ordered AlAs0.75Sb0.25 (Amm2, orthorhombic) | rSCAN | computed minimum vertical band gap 1.139 eV
Li2AgSbS4 (I-42m, tetragonal) | HSE06 | computed minimum vertical band gap 2.600 eV
ordered Ga0.5Al0.5Sb (R3m, rhombohedral), (0001) biaxial strain, ε∥ = +2.4%, ε⊥ = 0 | CAM-B3LYP | computed minimum vertical band gap 2.650 eV
ordered ZnSe0.4Te0.6 (R3m, rhombohedral) | HSE12s+SOC | computed minimum vertical band gap 1.349 eV
MoS3 (Pnma) | HSE06 | computed minimum vertical band gap 1.871 eV
Sr2ScTaO6 (P4/mmm, tetragonal), constrained to the Ba2ScTaO6 lattice | r²SCAN+D3(BJ)-ATM | computed minimum vertical band gap 3.514 eV
TiSnSe4 (P222_1, orthorhombic), constrained to the TiSnS4 lattice | ωB97X | computed minimum vertical band gap 6.152 eV
ordered WS0.75Se1.25 (P3m1, trigonal), (0001)-plane biaxial strain: -2.4% | TASK | computed minimum vertical band gap 1.097 eV
BaCu2O2 (I4_1/amd, tetragonal), +3% shear, axes [100] and [001] | sX-LDA | computed minimum vertical band gap 2.983 eV
Sc2OS2 (Cmc2_1, orthorhombic) | HSE06+D3(BJ) | computed minimum vertical band gap 2.935 eV | modulus of rigidity (Hill average) 55.60 GPa | VRH Young's modulus 144.4 GPa | Poisson's ratio (Voigt–Reuss–Hill average) 0.299 | vL (polycrystal) 7.333 km s⁻¹ | aggregate shear-wave velocity VS 3.929 km s⁻¹
ordered Ga0.8Al0.2N (I-4m2, tetragonal), under 2 GPa | PBEsol+D3(BJ) | computed minimum vertical band gap 2.239 eV [expt.: Ga0.8Al0.2N (alloy, P63mc): optical gap 3.88 eV (film, 298 K, n-type, on sapphire, transmission cut-off near 320 nm, optical transmission)]
ordered Mg0.8Zn0.2O (R-3m, rhombohedral), (0001)-plane biaxial strain: +1.6% | HSE06 | computed minimum vertical band gap 5.163 eV
Li2HgSnTeSe3 (Cm, monoclinic) | HISS | computed minimum vertical band gap 1.762 eV
CsPbSb (R3m, rhombohedral) | TPSSh | computed minimum vertical band gap 0.820 eV
BaPb2O3 (Imma, orthorhombic), constrained to the BaSn2O3 lattice | HSE06 | computed minimum vertical band gap 2.178 eV
InGa2AlO6 (R-3, rhombohedral), (0001)-plane biaxial strain: -0.75% | HSE06 | computed minimum vertical band gap 4.835 eV
Li2CuPS4 (I-4) | DD-RSH-CAM | computed minimum vertical band gap 4.226 eV
LiTiRhGe (F-43m), on the lattice of LiHfRhGe | HSE06 | computed minimum vertical band gap 2.149 eV
CsCaIrH6 (F-43m, cubic) | HSE06 | computed minimum vertical band gap 4.179 eV
NaLiCdO2 (C2/m, monoclinic), (001)-plane biaxial strain: +1.5% | evGW0@r²SCAN | computed minimum vertical band gap 2.722 eV
Mg2ZnAs2 (P3m1, trigonal), (0001)-plane biaxial strain: -0.75% | mTASK | computed minimum vertical band gap 2.099 eV
CaS2 (Immm), on the lattice of BaS2 | LC-ωPBE | computed minimum vertical band gap 8.038 eV
gold(III) phosphate (AuPO4) (I-4, tetragonal) | mBEEF | computed minimum vertical band gap 2.330 eV
zinc-blende GaSb (F-43m), +1.2% shear strain between [001] and [110] | PBE0 | computed minimum vertical band gap 1.411 eV | strain energy 0.588 meV/atom | shear stress component 0.553 GPa [expt.: unstrained GaSb (zincblende, F-43m): band gap 0.7 eV (300 K)]